Simulation summary

Zn4Se3SF4 (P1) was studied in DFT-r2SCAN, where its E_f equals -1.46 eV per atom.
AgGaSSe (I212121) was studied in OFR2, where its atomic volume equals 22.6 Å^3/atom.
K4Na2Li2Te3Se (Fmm2) was studied in DFT-PBEsol, where its atomic volume equals 30.5 Å^3/atom.
SrSn2N2 (R-3m) was studied in optB86b-vdW, where its electron band mass equals 0.15 m0.
Within PET-OMat-S (machine-learned potential), Al3PAsSb (P3m1) (biaxially strained by +1.6% in the (11-20) plane) is found to have an atomic volume of 25.2 Å^3/atom.
W2IrPt (Cmmm) was studied in HISS (remark: doubtful), where its mean magnitude of the group velocity on the Fermi surface equals 6.321 10⁵ m/s.
Within PET-OMAD-S (machine-learned potential), Pd4Au (Immm) (+0.5% biaxial strain in the (010) plane) (remark: without LO-TO splitting) is found to have a highest-frequency Γ mode without LO–TO splitting of 209 cm^-1.
Within DFT (LDA), TlCuSe (P4/nmm) (remark: doubtful: it relaxed to a cell whose proportions differ from the given one's by over 8%) is found to have a hole conductivity effective mass (directional harmonic mean) of 0.505 m0.
LaThN2I (P21/m) (under 1 GPa pressure) was studied in MACE-MPA-0 (machine-learned potential), where its atomic volume equals 25.6 Å^3/atom.
Within DFT-r2SCAN, AlInGa2N2As2 (Pm) (biaxially strained by +3% in the (001) plane) is found to have a lowest zone-centre optic mode frequency (negative when imaginary) of 83.70 cm^-1.
RuSn2 (I4/mcm) was studied in r2SCAN+rVV10, where its atomic volume equals 19.3 Å^3/atom. Experiment gives it a volume of 19.37 Å³/atom (diffraction).
Within r2SCAN+rVV10, AsScSeTe2 (R-3m) is found to have a crystal density of 5.522 g/cc, a mean distance to the closest neighbouring atom of 2.808 Å, a cell parameter a of 3.988 Å, a lattice constant c of 59.47 Å and an average nearest-neighbor distance at the 6-coordinate As site of 2.840 Å.
Within DFT-r2SCAN, PtB (P-3m1) is found to have a product of resistivity and electron mean free path along the c direction of 96.42 10⁻¹⁶ Ω m².
Zn6TiO8 (Fm-3m) was studied in LDA+U, where its ε(0) equals 21.5.
AgGaSnO4 (I-4) was studied in rVV10 (remark: doubtful: the gap is so narrow that the bands may be inverted), where its electron band mass equals 0.25 m0.
Co4RuWSi4 (Cmmm) was studied in DFT-PBEsol, where its calculated electronic band gap equals 0.00 eV.